Calculated properties

PBE0@PBE predicts that ordered Mg0.5Cd0.5Te (space group P3m1, trigonal) (+3% [11-20] uniaxial strain, lateral dimensions fixed) has a computed min. direct gap of 2.755 eV.

When unstrained GeSe (Pnma) is measured, the smallest direct gap is 1.15 eV (single crystal, room-temperature absorption). HSE06@PBE predicts that orthorhombic GeSe (-2.4% equibiaxial strain in (100)) has a computed min. direct gap of 1.009 eV.

PBE+U gives SnSe2O6 (space group P21/c, monoclinic) a computed min. direct gap of 3.184 eV.

PBEsol0 predicts that PbZnSSe (space group R3m) has a computed min. direct gap of 2.760 eV.

HSE06@PBE gives ordered Mg0.5Cd0.5O (space group R-3m, rhombohedral) a computed min. direct gap of 3.368 eV.

mBJ gives NbLuO4 (space group P-4m2, tetragonal) (under 2.5 GPa pressure) a computed min. direct gap of 2.607 eV.

DFT (r2SCAN) gives a two-dimensional structure of CdI2 (in-plane ε_xx = ε_yy = +3%) a computed min. direct gap of 3.117 eV.

DFT (PBEsol) gives ordered Ga0.5AlIn0.5O3 (space group Cm, monoclinic) a computed min. direct gap of 2.098 eV.

Experimentally, unstrained Cu2Se (fluorite, Fm-3m) has a band gap of 1.2 eV (300 K, direct, uncertain). DFT (PBE) predicts that Cu2Se (space group R-3m) (on the lattice of Cu2S) has a computed min. direct gap of 0.592 eV.

PBEsol+U predicts that LaBiGa2O6 (space group R32) has a computed min. direct gap of 2.384 eV.

HSE06@PBE gives BaCa2PAs (space group P4mm) (-0.8% biaxial strain in the (100) plane) a computed min. direct gap of 2.516 eV.

DFT (r2SCAN) predicts that SnTi2Ba3O9 (space group P4/mmm, tetragonal) (under 4 GPa pressure) has a computed min. direct gap of 2.338 eV.

DFT (PBE) gives MgS (space group R3m, rhombohedral) a computed min. direct gap of 3.482 eV.

HSE06@PBE predicts that a two-dimensional structure of ZrNBr has a computed min. direct gap of 3.284 eV.

rev-vdW-DF2 gives Ge8SSe7 (space group Pm) (+1.2% shear strain between [010] and [100]) a computed min. direct gap of 0.703 eV.

Measurements on unstrained KF (rocksalt, Fm-3m) find a band gap of 10.7 eV. DFT (PBE) gives KF (space group Fm-3m) (+3.6% biaxial strain in the (111) plane, other dimensions held) a computed min. direct gap of 5.578 eV.

When GaP0.5As0.5 (alloy, F-43m) is measured, the smallest direct gap is 2.04 eV (polycrystal, 1e+17 carriers per cm³, 300 K, electroreflectance). DFT-LDA gives ordered GaP0.5As0.5 (space group P-4m2, tetragonal) a computed min. direct gap of 1.033 eV.

In the lab, MgF2 (P42/mnm) shows an optical gap of 11.8 eV (single crystal). PBE0@PBE predicts that MgF2 (space group Pbcn, orthorhombic) has a computed min. direct gap of 10.07 eV.

HSE06@PBE predicts that Rb6ClBr5 (space group C2/m) has a computed min. direct gap of 5.297 eV.

Measurements on NbBa2YO6 (Fm-3m) find a band gap of 3.8 eV (powder, diffuse reflectance). DFT (PBEsol) gives NbBa2YO6 (space group P4/mmm, tetragonal) (remark: doubtful: the gap is so narrow that the bands may be crossed or inverted) a computed min. direct gap of 0.143 eV.

DFT (PBE) gives 2H-WTe2 (+1.6% equibiaxial strain in (0001)) a computed min. direct gap of 0.870 eV.

GLLB-SC predicts that ordered Sn0.25Ge0.25Si0.5O2 (space group P1, triclinic) (+1.5% equibiaxial strain in (001)) has a computed min. direct gap of 5.938 eV.

PBE0@PBE gives MgSnO2 (space group P4mm, tetragonal) (under 4 GPa pressure) a computed min. direct gap of 3.422 eV.

PBE0@PBE predicts that Ga3PAs2 (space group Imm2, orthorhombic) has a computed min. direct gap of 2.366 eV.

DFT-LDA gives WSnO5 (space group I4mm, tetragonal) (under 20 GPa pressure) a computed min. direct gap of 0.151 eV.

DFT (r2SCAN) predicts that SnPb3I8 (space group P3m1, trigonal) has a computed min. direct gap of 2.311 eV.

GW (G₀W₀@PBE) gives Hf3SiO8 (space group C2/m, monoclinic) a computed min. direct gap of 4.388 eV.

In the lab, AlGaO3 (alloy, R-3c) shows a band gap of 6.45 eV (film, XPS energy-loss onset). PBE0@PBE gives monoclinic AlGaO3 (space group C2/m, monoclinic) a computed min. direct gap of 6.088 eV.

DFT (PBEsol) gives Zr2MgPbO6 (space group P4/mmm, tetragonal) a computed min. direct gap of 2.065 eV.

As measured, SrHfO3 (Pnma) has a band gap of 6.1 eV (film, spectroscopic ellipsometry). HSE06@PBE predicts that SrHfO3 (space group Imma) (+1.5% biaxial strain in the (001) plane) has a computed min. direct gap of 5.836 eV.

PBE0@PBE gives ordered NaBiS1.5Te0.5 (space group Cm, monoclinic) (uniaxial strain ε = +1.6% along [100]) a computed min. direct gap of 2.566 eV.

Measurements on Zn2MgO3 (alloy, P63mc) find a band gap of 3.99 eV (film, optical transmission). DFT (PBEsol) gives Zn2MgO3 (space group P3m1, trigonal) (-0.75% equibiaxial strain in (0001)) a computed min. direct gap of 1.131 eV.